Computed values

* Al2BiLaO6 in P4/mmm: SevenNet-0 (machine-learned potential) elastic stiffness constant C44 121.5 GPa, ν (Hill average) 0.269, polycrystalline longitudinal sound velocity 6.725 km s⁻¹, aggregate shear-wave velocity VS 3.783 km s⁻¹, θD^el 564.4 K
* MoPt2Se5Te in Cm: GGA-PBEsol softest optical mode frequency at q = 0 (negative if unstable) 69.47 1/cm
* Sn4SiGe3 in R3m, -1.5% uniaxial strain along [0001]: r2SCAN meta-GGA average DOS within approximately ±0.2 eV of the Fermi level 0.084 states/eV per atom, total energy per atom referenced to zero strain 2.205 meV per atom, σ_uniaxial (tensile > 0) -1.555 GPa
* IrRu2Sc in P4/mmm: HSE06 hybrid DFT calculated VBM–CBM gap 0.00 eV
* C6H5I2N in P212121, +1% biaxial strain parallel to (010): HSE06+D3(BJ) (remark: doubtful) average electron effective mass 2.05 mₑ
* NbMo4 in C2/m: r2SCAN meta-GGA V/N 16.1 A^3/atom
* MoO18Pb6W3 in R3, at the lattice parameters of Ba6MoW3O18: r2SCAN meta-GGA calculated VBM–CBM gap 2.78 eV
* BiN2PSr6 in Fm-3m: PET-OMAD-S+D3(BJ) (machine-learned potential) V/N 25.2 A^3/atom
* InLu4Pd5 in P4/mmm: r2SCAN+SOC V/N 19.4 A^3/atom
* HfReS6Sn in P3m1: r2SCAN+rVV10 V/N 21.7 A^3/atom
* F6Mg2Sn in P-62m, +0.5% uniaxial strain parallel to [0001]: DFT-LDA V/N 12.9 A^3/atom
* O6PtSrTe in P312: N12 heat of formation -1.43 eV atom⁻¹
* SrLa2HfO6 in R-3: r2SCAN meta-GGA V/N 15.8 A^3/atom
* Fe3Ni in R-3m: LAK magnetic moment per atom 2.24 Bohr magnetons per atom
* MnU2 in P6/mmm: GGA-PBEsol density 18.47 g/cm^3, average nearest-neighbor distance ⟨dNN⟩ 2.631 angstrom, lattice parameter a 4.578 angstrom, length of lattice vector c 2.631 angstrom, mean distance between the manganese site and the 14 closest atoms 2.906 angstrom
* Mg2Sn2P3As in C2: GGA-PBEsol bulk modulus K 58 GPa
* Nb2ReS8W in Amm2: r2SCAN+rVV10 average DOS within approximately ±0.4 eV of the Fermi level 0.330 states/eV per atom, energy relative to the Pmm2 ordering with 0% unlike pairs -64.85 meV per atom
* As8Mo3Ti in Pm: PET-MAD-S 1.6 (machine-learned potential) V/N 17.0 A^3/atom
* scandium dioxide (ScO2) in C2/m: r2SCAN meta-GGA average electron effective mass 1.55 mₑ
* baddeleyite-type titanium dioxide: GGA-PBEsol V/N 9.6 A^3/atom [experimental value: volume = 8.68 Å³/atom (diffraction)]
* Ag3Ta in P-6m2: GGA-PBEsol bulk modulus K 142 GPa
* CdI2-type silicon disulfide in P-3m1: DFT-LDA heat of formation -0.74 eV atom⁻¹ [experimental value: SiS2 (Ibam): formation enthalpy = -250 kJ/mol (298 K, thermochemical tables)]
* CdAl4Sb4O in R3m: SevenNet-0 (machine-learned potential) softest optical mode frequency at q = 0 (negative if unstable) -59.16 1/cm
* Ga3PAsSb in P3m1, -2% uniaxial strain along [0001]: PET-MAD-S 1.6 (machine-learned potential) V/N 23.6 A^3/atom